DFT results

Formula & Symmetry & Case & Functional & Result & measured \\
\hline
CuScOSe & P4/nmm & temperature: 600, bands: hse06, carriers: holes, doping: 21 & r2SCAN's bands fitted to HSE06's (with spin-orbit coupling) & band gap used in the calculation (HSE06 with spin-orbit coupling) 2.20 eV & - \\
TmCuZnS3 & R3m & temperature: 300 & Boltzmann equation in PBEsol & average phonon thermal conductivity at 300 K from Boltzmann transport with the PBEsol functional 8.54 W/m·K; phonon thermal conductivity κ$_{ph}$ in the direction where it is lowest, from the Boltzmann equation with the PBEsol functional at 300 K 6.55 W/m·K; lattice thermal conductivity anisotropy κ$_{max}$/κ$_{min}$ at 300 K (PBEsol, BTE) 1.46; average phonon linewidth-to-frequency ratio at 300 K from the Boltzmann transport equation with PBEsol 1.94 %; fraction of lattice thermal conductivity due to wave-like tunneling at 300 K from the Boltzmann transport equation with PBEsol 1.69 % & - \\
Ge15Si3Se28S8 & Pmm2 & - & HSEsol & calculated electronic band gap E$_g$ with SOC included 1.09 eV; density 4.54 g/cm³; signed distance to the hull of all other phases (positive above) 65 meV/atom & - \\
aluminium nitride & Fm-3m & - & Boltzmann equation in r2SCAN+rVV10 & off-diagonal share of the lattice thermal conductivity at 300 K from r2SCAN Boltzmann transport 0.76 %; highest-to-lowest directional ratio of lattice thermal conductivity κ$_l$ at 300 K obtained by solving the BTE with r2SCAN force constants 1.00; minimum principal component of κ$_{ph}$(300 K) from the BTE at the r²SCAN level 79.52 W/m·K; mean phonon Γ/ω at 300 K (r2SCAN BTE) 0.76 %; r2SCAN BTE lattice thermal conductivity at 300 K, averaged over x, y and z 79.52 W/m·K; mean phonon thermal conductivity κ$_{ph}$ at 300 K and 20 nm grain size calculated using r2SCAN with van der Waals corrections 23.3 W/m·K & AlN (phase not stated): thermal conductivity = 254 W/(m K) (ceramic, 293 K, sintered 24 h at 1900 C with Y2O3, grain boundary phase eliminated, 0.04 wt% O, laser flash) \\
ScMn3Co4Sb4 & P-43m & - & r2SCAN meta-GGA & density 7.39 g/cm³; signed distance to the hull of all other phases (positive above) 56 meV/atom; cohesive energy (E$_{coh}$) 3.85 eV per atom; electronic DOS g(E$_F$) 0.22 per eV per atom & - \\
SrCa$_3$Sb$_4$ (strontium calcium antimonide) & P-62m & - & r2SCAN meta-GGA & cell volume per atom 34.0 A^3/atom & - \\
Fr$_2$GeO$_3$ & Cmce & temperature: 300 & Boltzmann equation in r2SCAN & r2SCAN BTE lattice thermal conductivity at 300 K, averaged over x, y and z 0.70 W/m·K; minimum principal component of κ$_{ph}$(300 K) from the BTE at the r²SCAN level 0.43 W/m·K; highest-to-lowest directional ratio of lattice thermal conductivity κ$_l$ at 300 K obtained by solving the BTE with r2SCAN force constants 2.72; mean phonon Γ/ω at 300 K (r2SCAN BTE) 6.08 %; off-diagonal share of the lattice thermal conductivity at 300 K from r2SCAN Boltzmann transport 23.35 % & - \\
BaSn$_3$S$_4$ (barium tin sulfide) & Pm & - & derived from AMSET without the carriers' screening of phonons (r2SCAN's bands fitted to HSE06's, with spin-orbit coupling), and from the phonons' Boltzmann equation (r2SCAN+rVV10) & dimensionless figure of merit at 600 K, optimized over hole concentration, with the phonon thermal conductivity scaled from 300 K 0.37 & - \\
Ag2CdGeO4 & Pmn21 & - & r2SCAN meta-GGA & cell volume per atom 14.9 A^3/atom & - \\
MnPd$_7$ intermetallic & P-6m2 & - & r2SCAN meta-GGA & density 11.06 g/cm³; signed distance to the hull of all other phases (positive above) 32 meV/atom; electronic DOS g(E$_F$) 1.05 per eV per atom & - \\
Si$_6$Sb$_3$As & Pm & - & HSE06+D3 & calculated bandgap 0.40 eV & - \\
MgBe$_3$Se$_4$ (magnesium beryllium selenide) & P-43m & - & r2SCAN+rVV10 & formation energy from the elements -0.99 eV per atom & - \\
Zr$_5$Te$_4$ (zirconium telluride) & I4/m & - & r2SCAN meta-GGA & mean imaginary relative permittivity ε″ due to interband transitions in the 800–2500 nm range 30.4; average C$_{abs}$/V of a small sphere in water (λ = 700–1350 nm) 7.3 μm² per μm³; average C$_{abs}$/V of a small sphere in water (λ = 400–700 nm) 19.7 μm² per μm³ & - \\
3R-molybdenum(IV) selenide & R3m & - & QSGW with the vertex & QP energy gap at the vertex-corrected QSGW level 1.30 eV; minimum vertical gap E$_g$,dir at the vertex-corrected QSGW level 1.78 eV & MoSe2 (3-layer polytype, R3m): optical gap = 1.4 eV (nanostructure, 2 layers, 4 K, photoluminescence); MoSe2 (P63/mmc): smallest direct gap = 1.57 eV (300 K, A exciton transition energy, exciton binding not added) \\
SrSb$_2$Te$_4$ & R-3m & - & r2SCAN+rVV10 & bulk modulus K 32 GPa & - \\
Ba$_2$CeCd$_2$As$_4$ (barium cerium cadmium arsenide) & R-3m & - & r2SCAN meta-GGA & shear modulus 30 GPa; Young's modulus E 76 GPa & - \\
nickel(IV) oxide & Fd-3m & (111) surface plane, spin polarization neglected & r2SCAN+U & E$_{surf}$ 2.18 J/m^2 & - \\
Nb$_2$Co$_2$InBi intermetallic & I-42d & temperature: 900, bands: hse06, carriers: electrons, doping: 19 & AMSET without the carriers' screening of phonons (r2SCAN's bands fitted to HSE06's, with spin-orbit coupling) & n-type carrier mobility at 900 K computed with AMSET 18 cm²/(V s); AMSET-calculated n-type mobility at 900 K along the axis with the second-highest mobility 18 cm²/(V s); polar optical phonon (POP) fraction of intrinsic electron scattering at 900 K 92 %; polar optical phonon scattering rate of electrons in the pure crystal at 900 K 76.0 per ps; AMSET carrier mobility at an n-type doping level of 10¹⁹ cm⁻³ and T = 900 K 17 cm²/(V s); AMSET n-type conductivity at 900 K for n = 10¹⁹ cm⁻³ 28 S/cm & - \\
germanium disulphide & P4$_2$/nmc & - & HSE06 hybrid DFT & calculated bandgap 2.26 eV & GeS2 (phase not stated): band gap = 3.4 eV \\
Gd$_8$Sc$_8$W$_7$TeO$_{48}$ & P1 & gap: HSE06, wavelength: 193, period: 100, width: 28, height: 150 & r2SCAN with the gap of HSE06, with independent particles & optical constant n of the film at a wavelength of 193 nm 2.19; film extinction coefficient at 193 nm 1.17 & - \\
LiMg$_3$SnB$_4$H & P3m1 & - & r2SCAN meta-GGA & formation energy from the elements -0.17 eV per atom & - \\
zircon-type hafnium(IV) silicate & - & (100) surface plane & r2SCAN meta-GGA & E$_{vac}$ − E$_{VBM}$ 7.79 eV & - \\
MgZn$_2$N$_2$ (magnesium zinc nitride) & Ibca & - & HSE06 hybrid DFT & calculated bandgap 1.49 eV & - \\
Rb$_2$BaSnTe$_4$ (rubidium barium tin telluride) & P2$_1$2$_1$2 & - & r2SCAN+rVV10 & cell volume per atom 40.2 A^3/atom & - \\
CaNd$_3$Sc$_4$Te$_8$ (calcium neodymium scandium telluride) & P6$_3$mc & - & r2SCAN meta-GGA & bulk modulus K 62 GPa & - \\
Zr$_2$GeN$_4$ & Fd-3m & (310) surface plane & r2SCAN meta-GGA & E$_{surf}$ 1.38 J/m^2 & - \\
Rb3Bi4O12 & Im-3m & - & r2SCAN meta-GGA & calculated bandgap 0.00 eV & - \\
Ba$_2$AuAs (barium gold arsenide) & Fm-3m & - & r2SCAN+rVV10 & bulk modulus K 42 GPa & - \\
Ba2ZnSe3 & Pnma & temperature: 300, bands: hse06, carriers: holes, doping: 19 & r2SCAN's bands fitted to HSE06's (with spin-orbit coupling) & band gap used in the calculation (HSE06 with spin-orbit coupling) 2.48 eV & - \\
Sc$_3$Zn$_3$O (scandium zinc oxide) & Fd-3m & - & r2SCAN meta-GGA & formation energy from the elements -1.24 eV per atom & - \\
La$_3$CBr$_6$ & P-1 & - & r2SCAN meta-GGA & formation energy from the elements -1.97 eV per atom & - \\
Y$_2$ThO$_5$ (yttrium thorium oxide) & I-4m2 & temperature: 300 & Boltzmann equation in PET-MAD, on a structure that the potential relaxed and DFT didn't & relative weight of the Wigner coherence term in κ$_{lat}$ at 300 K (BTE with an ML interatomic potential) 10.95 %; four-phonon scattering fraction for heat-carrying phonons at 300 K (BTE, MLIP) 6.3 %; phonon mean free path at 50% cumulative lattice thermal conductivity at 300 K (BTE, machine-learning potential) 22.0 nm; MLIP lattice thermal conductivity in the a direction at 300 K from the phonon BTE 4.52 W/m·K; κ$_L$ along b at 300 K (BTE, MLIP) 4.52 W/m·K; κ$_{ph}$ ∥ c (300 K, BTE, ML potential) 2.05 W/m·K & - \\